According to r2SCAN+rVV10, BaCaI4 (P2/c) has an incompressibility of 21 GPa.
According to r²SCAN, rhombohedral C2TaZr (R-3m) has an incompressibility of 284 GPa.
At the r²SCAN level, monoclinic La2O5Si (P21/c) shows an incompressibility of 101 GPa.
At the r²SCAN level, hexagonal HfTi3 (P63/mmc) shows an incompressibility of 114 GPa.
At the r²SCAN level, tetragonal S4SnZn2 (I-42m) shows an incompressibility of 42 GPa.
At the r²SCAN level, rhombohedral O14SnTi3Y4 (R-3m) shows an incompressibility of 198 GPa.
At the r²SCAN level, monoclinic NiPr3Te (P21/m) shows an incompressibility of 50 GPa.
At the r²SCAN level, WC-type NNb shows an incompressibility of 332 GPa. Experiment gives NNb (hexagonal epsilon-NNb, P63/mmc) a bulk modulus of 373.3 GPa (ceramic, 300 K, ultrasonic interferometry).
At the r²SCAN level, orthorhombic Fe6Ga6Zr (Immm) shows an incompressibility of 137 GPa.
At the r²SCAN level, orthorhombic SbTi2Zr (Cmcm) shows an incompressibility of 117 GPa.
According to r2SCAN+rVV10, SiTe (R3m) has an incompressibility of 42 GPa.
According to r²SCAN, tetragonal Ga2Mn (P4/mmm) has an incompressibility of 84 GPa.